DFT results

compound	space group	functional	result	measured
Cs3Sb2I9	P-3m1	PBEsol	lattice constant a 8.348 Å; cell parameter along the c axis 10.304 Å	a = 8.435, c = 10.39 Å (diffraction)
rock-salt RbBr	Fm-3m	rVV10	lattice constant a 6.861 Å	a = 6.86 Å